crystal; space group; case; method; remark; result; experimental value
FeNiB2; Amm2; -2.4% biaxial strain in the (001) plane; DFT-PBE; -; V/N 7.8 Å³ per atom; -
HfZrSe4; -; sheet, -3% uniaxial strain along a shortest lattice vector; DFT (LDA); doubtful: the gap is so narrow that the bands may be crossed or inverted; calculated VBM–CBM gap 0.02 eV; -
LiAgCl2; R-3m; -0.8% uniaxial strain along [1-100]; SevenNet-l3i5 (machine-learned potential); -; wavenumber of the lowest-lying optical phonon at the Brillouin zone centre (negative if imaginary) 64.37 1/cm; -
NaCuO; I4/mmm; -3% uniaxial strain along [100]; DFT-PBE; -; "unit-cell parameter c 4.767 Å; crystallographic density Dx 3.665 g/cm3; average distance from each atom to its closest neighbor 2.022 Å; shortest O–neighbor distance in the first coordination shell 1.845 Å; maximum distance from O to its first-shell neighbors 1.848 Å; average lateral strain 0.925 %"; unstrained NaCuO (I4/mmm): a = 8.861, c = 4.666 Å (diffraction)
orthorhombic BeMg2O3; Imm2, No. 44; -; DFT-PBE; doubtful; orientationally averaged effective hole mass (harmonic average) 1.043 m_0; -
Li2OsFeN6; R-3; at 4 GPa; r²SCAN+rVV10; -; total magnetic moment per atom 0.03 μ_B/atom; -
B2 TiRu; -; -; DFT-PBE; -; "density of states within about 0.2 eV of the Fermi energy 0.257 states/eV per atom; average vF 7.063 10⁵ m/s; direction-averaged ωp 4.747 eV; (ρλ)_avg over directions 15.35 10⁻¹⁶ Ω m²"; -
tetragonal WMoO6; P4mm, No. 99; -; MACE-MPA-0 (machine-learned potential); -; V/N 14.6 Å³ per atom; -
tetragonal SnZnO2; P4mm, No. 99; under 3 GPa; rVV10; -; orientationally averaged effective hole mass (harmonic average) 0.710 m_0; -
tetragonal TaRu; -; -; DFT-PBE; -; "lattice parameter along the a axis 3.056 Å; unit-cell parameter c 3.425 Å; crystallographic density Dx 14.64 g/cm3; average distance from each atom to its closest neighbor 2.757 Å; shortest Ru–neighbor distance in the first coordination shell 2.757 Å; maximum distance from Ru to its first-shell neighbors 3.425 Å"; a = 3.053, c = 3.389 Å (diffraction), density = 14.83 g/cm³ (L1_0)
tetragonal Sc3GaAlN5; I4mm, No. 107; +1.5% biaxial strain in (001), no Poisson relaxation; DFT-PBEsol; -; "strain energy 6.774 meV per atom; direction-averaged in-plane stress σip (positive for tension) 6.944 GPa"; -
monoclinic PbCdTe2; Cm, No. 8; -; rev-vdW-DF2; -; formation enthalpy -0.23 eV/atom; -